Q: What does DFT (r2SCAN) give for CoPd [P4/nmm]?
A: The B_0 is 197 GPa.

Q: What does DFT (r2SCAN) give for the (11-28) surface of BaO [P63/mmc]?
A: The surface energy is 0.60 J m-2.

Task: estimate the hybrid DFT (HSE06) result for ordered Ga₀.₅Al₁.₅O₃ [P2₁/c].
Answer: theoretical lowest direct bandgap 5.95 eV, bandgap calculated with spin–orbit coupling (SOC) 5.78 eV, D_calc 4.27 g/cm^3 and energy relative to competing phases 11 meV atom⁻¹
When Ga0.5Al1.5O3 (alloy, R-3c) is measured, the band gap is 7.88 eV (film, XPS energy-loss onset).

Q: What does r2SCAN+rVV10 give for Hf5 S14 Se12 Ti8 [P3̄m1]?
A: The theoretical band gap E_g is 0.00 eV.

Task: estimate the HSE06+D3 result for K2 S4 Se1 [P2₁2₁2₁].
Answer: theoretical lowest direct bandgap 2.46 eV, bandgap calculated with spin–orbit coupling (SOC) 2.46 eV, D_calc 2.58 g/cm^3 and energy relative to competing phases 39 meV atom⁻¹

Q: What does r2SCAN+U give for Cu1 Fe1 Ge2 O6 [C2/c]?
A: The D_calc is 5.24 g/cm^3 and the energy relative to competing phases is 71 meV atom⁻¹.

Q: What does r2SCAN+rVV10 give for Cs2 Pt1 Te3 [Cmcm]?
A: The magnetization M is 0.00 Bohr magnetons per atom.

Q: What does r2SCAN+D4 give for Al2 S4 Zn1 [P3̄m1]?
A: The volume is 20.1 Å^3/atom.
Measurements on Al2 S4 Zn1 (Fd-3m) find a volume of 17.88 Å³/atom (diffraction).

Q: What does DFT (r2SCAN) give for Cs2 Gd1 H6 Na1 [Fm3̄m]?
A: The theoretical band gap E_g is 3.00 eV.

Task: estimate the DFT (r2SCAN) result for Mo5 Os4 Ta7 [P4̄3m].
Answer: D_calc 16.17 g/cm^3, cohesive energy (E_coh) 7.65 eV per atom and density of states at the Fermi level 0.302 per eV per atom

Task: estimate the r2SCAN+rVV10 result for SrMgTe2 [I4/mcm].
Answer: shear modulus 21 GPa and Young's modulus E 54 GPa

Q: What does r2SCAN+rVV10 give for the (001) surface of RbCaAs [P4/nmm]?
A: The surface energy is 0.26 J m-2.

Task: estimate the DFT (r2SCAN) result for P3 Ti4 [I4̄3d].
Answer: shear modulus 83 GPa and Young's modulus E 213 GPa

Q: What does DFT (r2SCAN) give for Ca1 Cu3 O12 Rh4 [Im3̄]?
A: The magnetization M is 0.05 Bohr magnetons per atom.

Q: What does OFR2 give for Pd9Ge2Si2Te4 [Cm]?
A: The enthalpy of formation is -0.37 eV per atom.

Q: What does r2SCAN+rVV10 give for B4 Be1 C4 Li2 [P2₁/m]?
A: The volume is 7.6 Å^3/atom.

Task: estimate the r2SCAN+rVV10 result for Ag12 S18 Sn1 Ti5 [C222₁].
Answer: volume 19.0 Å^3/atom

Q: What does r2SCAN+rVV10 give for the (111) face of Bi14 Rh3 [Fddd] (remark: perhaps lowered by a distortion)?
A: The surface energy is 0.43 J m-2.

Q: What does r2SCAN+rVV10 give for ordered AlSb₀.₅As₀.₅ [Pmn2₁]?
A: The theoretical band gap E_g is 1.29 eV.

Task: estimate the hybrid DFT (HSE06) result for F2 O1 Rb6 Se1 [R3̄].
Answer: theoretical band gap E_g 2.01 eV

Q: What does DFT (r2SCAN) give for the (112̄0) face of Ba2 Hf1 O6 Ta1 [P6₃/mmc]?
A: The surface energy is 1.25 J m-2.

Q: What does DFT (r2SCAN) give for Mn5 Si2 [P4₁2₁2]?
A: The volume is 12.8 Å^3/atom.
Experimentally, it has a volume of 12.35 Å³/atom (diffraction).

Task: estimate the a learned potential, on a structure that the potential relaxed and DFT didn't result for La1 N3 Ni1 [C2/m].
Answer: mean atomic volume of the structure optimised with a machine-learned potential and not with DFT 15.94 Å^3/atom, MLIP formation energy (MLIP-relaxed structure, no DFT relaxation) -0.438 eV per atom and energy relative to competing phases from a machine-learning potential, on a geometry optimized with the potential but not with DFT 171 meV atom⁻¹

Task: estimate the DFT (r2SCAN) result for B2 C2 Mg1 [Cmce].
Answer: volume 9.5 Å^3/atom